First-principles data

Compound & Symmetry & Case & experiment & Theory & Result \\
\hline
Li$_2$MoO$_4$ (lithium molybdate) & Pc, monoclinic & without spin polarization & Li2MoO4 (R-3): volume = 13.49 Å³/atom (150 K, diffraction) & DFT (r2SCAN) & volume 13 A^3/atom \\
CsF$_3$Fe & Cm, monoclinic & - & - & DFT (r2SCAN) & density 5.05 g/cm^3; cohesive energy of the solid 4.24 eV atom⁻¹ \\